Computed values

Formula  Space group  Case  experiment  Method  Remark  Result
Ti₃C₂Si  P6₃/mmc  +0.8% biaxial strain in the (0001) plane  unstrained Ti3C2Si (P63/mmc): volume 11.89 Å³/atom (diffraction)  DFT-LDA  -  mean atomic volume 11.6 Å3/atom
L12 FePd₃  -  -  saturation moment per atom 1 μB (Cu3Au type, approximate value)  DFT (PBEsol)  -  net magnetic moment μ 1.08 μ_B/atom
Ta₂Nb₂Mo₂C₃  C2/m  -  -  DFT (PBE)  -  calculated E_gap 0.00 eV
Li₂TaNbO₆  C2/m  -2.4% uniaxial strain along [100]  -  PET-OMat-S (machine-learned potential)  -  strain energy per atom 3.545 meV/atom; stress along the uniaxial loading direction (positive for tension) -3.705 GPa
GaSnAs₂  R3̄m  at 7.5 GPa  -  DFT (PBEsol)  doubtful  ⟨vF⟩ 9.973 10⁵ m/s
Li₇TaSe₆  R3  -  -  LAK  -  harmonic mean of the directional hole effective masses 0.413 m_0
Pt4Pd3NiSi8  Pm  +3% biaxial strain in the (001) plane, other dimensions held  -  DFT (r2SCAN)  -  mean distance to the closest neighbouring atom 2.427 angstrom; minimum first-shell distance around Ni 2.376 angstrom; first-shell Ni bond distance (max.) 3.010 angstrom
Al₂CS  R3m  -  -  SevenNet-l3i5+D3(BJ) (machine-learned potential)  -  mean atomic volume 15.2 Å3/atom
TiHfCN  P4/mmm  -  -  DFT (PBEsol)  -  density of states within about 0.2 eV of the Fermi energy 0.300 states/eV per atom; ⟨vF⟩ 6.595 10⁵ m/s
PbHgS₂  P3m1  -  -  PET-OMat-S (machine-learned potential)  -  enthalpy of formation -0.24 eV/atom
Ni₃Sb  Pmmn  +2% uniaxial strain along [001]  unstrained Ni3Sb (Pmmn): volume 13.02 Å³/atom (diffraction)  DFT (PBE)  -  mean atomic volume 13.1 Å3/atom
CsIn4Se3  P4/mmm  -  -  DFT (PBEsol)  -  calculated E_gap 0.00 eV
TiSi  Cmmm  +1.5% uniaxial strain along [001]  unstrained TiSi (Pnma): band gap 0 eV (metallic, no gap)  DFT (PBE)  -  calculated E_gap 0.00 eV
Cd₃Y₂In₃  P6̄m2  -  -  DFT (r2SCAN)  -  density of states within about 0.2 eV of the Fermi energy 0.492 states/eV per atom
HfTaC2  P2/m  +3.6% uniaxial strain along [100]  -  DFT (PBE)  -  mean atomic volume 12.1 Å3/atom
W₆MoN₇  P6̄m2  +3% biaxial strain in the (11-20) plane  -  DFT (PBEsol)  -  εzz (z normal to the (112̄0) plane) -1.789 %
AgCu₂Sn  Amm2  +1.5% biaxial strain in the (100) plane  -  DFT (PBEsol)  doubtful  average in-plane stress (σxx + σyy)/2 (tensile > 0) 1.643 GPa
OsTe2  Pa-3  -  -  DFT (PBEsol)  doubtful  density of states within about 0.4 eV of the Fermi energy 0.102 states/eV per atom
antimony oxysulfide  -  atomically thin sheet, +4.8% uniaxial strain in its plane, at right angles to a shortest lattice vector  -  DFT-LDA  -  calculated smallest valence-to-conduction band gap at the same k-point 2.027 eV
LaGaSc₂O₆  R3  -3.6% biaxial strain in the (10-10) plane, other dimensions held  -  PET-OMAD-S+D3(BJ) (machine-learned potential)  -  strain energy per atom 34.52 meV/atom; average in-plane stress (σxx + σyy)/2 (tensile > 0) -13.62 GPa
W₂Cu₃Co₃  Amm2  -  -  DFT (PBE)  doubtful: it includes the strain energy of another functional's geometry  enthalpy of formation 0.23 eV/atom
Ti₂NbN₃  P3̄m1  +1.5% uniaxial strain along [0001]  -  BLYP  -  mean atomic volume 10.4 Å3/atom
Rh₃Si₂  P3̄m1  -  -  LAK  -  mean atomic volume 14.3 Å3/atom
Co₃Au₃Sn₂  P6̄m2  +1.5% biaxial strain in the (0001) plane  -  DFT (PBEsol)  -  mean atomic volume 15.8 Å3/atom